## HfN2Ti (space group P4/mmm)
DFT (PBEsol) results
calculated density: 10.11 g/cm3
mean nearest-neighbor separation: 2.183 angstrom
average distance from Ti to its 6 nearest neighbors: 2.186 angstrom
average distance from Hf to its 6 nearest neighbors: 2.186 angstrom

## graphite (C) (space group P6_3/mmc)
DFT-LDA results
average volume per atom: 8.6 Å³ per atom
measured: volume 8.82 Å³/atom (diffraction)

## Heusler AlNbRu2, pressure: 9 GPa
PET-OMAD-S (machine-learned potential) results
bulk modulus K: 269 GPa

## AlInN3Sc (space group P3m1)
DFT-LDA results
remark: doubtful
reciprocal of the direction-averaged inverse hole effective mass: 0.707 m0

## AlB2-type B2Hf
DFT-LDA results
calculated band gap: 0.00 eV
measured: band gap 0 eV (a metal, no gap)

## calcite CaCO3 (space group R-3c)
rSCAN results
average volume per atom: 12.2 Å³ per atom
measured: volume 12.26 Å³/atom (diffraction)

## Sr3NAs (space group Pm-3m)
HSE06@PBE results
calculated min. direct gap: 1.440 eV

## AlSb
hybrid DFT (HSE06) results
calculated min. direct gap: 2.361 eV
measured: smallest direct gap 2.22 eV (300 K, optical)